Task: estimate the PBE result for the (010) BaSrF2I2 surface [#11] (thickness t = 6.8 Å).
Answer: calculated smallest direct gap 4.079 eV

Experiment gives HfSe2 (P-3m1) a smallest direct gap of 2.02 eV (1T, reflectivity).
Task: estimate the HSE06 result for 1T-HfSe2 [P-3m1].
Answer: calculated smallest direct gap 2.132 eV

Q: What does HSE06 give for the (100) surface of Mg4CdS5 [I-4m2] (8.1 Å film)?
A: The calculated smallest direct gap is 3.693 eV.

Task: estimate the PBEsol result for the (11-20) Ba2ScTaS6 surface [#148] (thickness t = 14.1 Å).
Answer: calculated smallest direct gap 0.945 eV

Experiment gives SrB6 (Pm-3m) a band gap of 1.15 eV (cubic hexaboride, single crystal, ARPES).
Task: estimate the HSE03 result for SrB6 [#221].
Answer: calculated smallest direct gap 0.240 eV

Task: estimate the HSE06@PBE result for the (100) SnSi3 surface [#10] (H-passivated thin film, t = 5.7 Å).
Answer: calculated smallest direct gap 2.021 eV

Task: estimate the PBEsol result for the (010) LaYO3 surface [#12] (thickness t = 5.7 Å).
Answer: calculated smallest direct gap 2.504 eV

Experiment gives NaCl (Fm-3m) a band gap of 8.5 eV (NaCl type).
Task: estimate the r²SCAN result for rock salt NaCl.
Answer: calculated smallest direct gap 5.833 eV

Task: estimate the HSE06@PBE result for the (11-20) AlBN2 surface [#156] (thickness t = 5.7 Å).
Answer: calculated smallest direct gap 3.560 eV

Q: What does LDA give for a (100) film of InGa2P2As (about 8 Å thick (on the ordered crystal's own axes))?
A: The calculated smallest direct gap is 1.306 eV.

Task: estimate the PBE result for the (010) Ge2Sc2Se2Te3 surface [#8] (thickness t = 11.4 Å).
Answer: calculated smallest direct gap 0.852 eV

Experiment gives AlH3 (R-3c) an optical gap of 3.72 eV (powder, UV-vis diffuse reflectance absorption edge).
Task: estimate the HSE06@PBE result for γ-AlH3.
Answer: calculated smallest direct gap 4.423 eV

Task: estimate the HSE06@PBE result for SnGe2Te3 [#8].
Answer: calculated smallest direct gap 0.472 eV

Task: estimate the HSE06@PBE result for the (11-20) Cd2SSe surface [#160] (thickness t = 6.3 Å).
Answer: calculated smallest direct gap 2.454 eV

Task: estimate the HSE06+D3(BJ) result for Ga2Al3P2As3 [#44].
Answer: calculated smallest direct gap 2.030 eV

Experiment gives GaAs (F-43m) a band gap of 1.43 eV (sphalerite, at Γ).
Task: estimate the HSEsol result for zinc blende GaAs.
Answer: calculated smallest direct gap 1.191 eV

Task: estimate the HSE06@PBE result for BaSnF4 [P4/nmm].
Answer: calculated smallest direct gap 4.443 eV

Q: What does optB86b-vdW give for the (001) tetragonal BaO2 surface (thickness t = 10.1 Å)?
A: The calculated smallest direct gap is 2.483 eV.

Task: estimate the HSE06@PBE result for GaBAsSb [#160].
Answer: calculated smallest direct gap 1.579 eV

When bulk GaN (zincblende, F-43m) is measured, the band gap is 3.3 eV (low temperature).
Q: What does LDA give for the (110) surface of zinc-blende GaN [F-43m] (9.7 Å film)?
A: The calculated smallest direct gap is 1.580 eV.

Experimentally, bulk SiO2 (P42/mnm) has an optical gap of 8.75 eV (single crystal, 290 K, optical absorption threshold).
Q: What does HSE06@PBE give for the (0001) α-quartz SiO2 surface [#154] (thickness t = 7.4 Å)?
A: The calculated smallest direct gap is 5.436 eV.

Q: What does r²SCAN+D3(BJ) give for HfZrO4 [#59]?
A: The calculated smallest direct gap is 4.788 eV.

In the lab, bulk InS (orthorhombic, Pnnm) shows a smallest direct gap of 2.58 eV (single crystal, 10 K, optical absorption).
Task: estimate the HSE06@PBE result for a 2D slab of InS [#12] (number of layers: 2).
Answer: calculated smallest direct gap 2.755 eV

Measurements on WSSe (alloy, P63/mmc) find an optical gap of 1.77 eV (1 layer, micro-photoluminescence peak).
Task: estimate the PBE result for WSSe [#164].
Answer: calculated smallest direct gap 1.710 eV

Q: What does PBE0@PBE give for MgZnSe2 [P3m1]?
A: The calculated smallest direct gap is 3.200 eV.

Task: estimate the HSE06@PBE result for a sheet of SnGeSe2 [Pmc21] (3 layers).
Answer: calculated smallest direct gap 1.249 eV

Task: estimate the r²SCAN result for Rb3Bi [#194].
Answer: calculated smallest direct gap 0.261 eV

Task: estimate the HSE06@PBE result for the (100) surface of RbNaLi2O2 [Pmn21] (3.4 Å film).
Answer: calculated smallest direct gap 2.864 eV

Q: What does rev-vdW-DF2 give for a 2D slab of brucite MgH2O2 (1 layer thick)?
A: The calculated smallest direct gap is 3.029 eV.

Q: What does PBE+D3 give for a sheet of InGaS2 [P63mc] (3 layers)?
A: The calculated smallest direct gap is 1.220 eV.

Q: What does HSE06@PBE give for the (11-20) LiNbS3 surface [#161] (thickness t = 6.3 Å)?
A: The calculated smallest direct gap is 2.268 eV.

Measurements on bulk SrTiO3 (perovskite, I4/mcm) find a band gap of 3.26 eV (single crystal, 3 K, optical absorption).
Q: What does PBE give for the (100) tetragonal SrTiO3 surface [#140] (thickness t = 8.3 Å)?
A: The calculated smallest direct gap is 2.401 eV.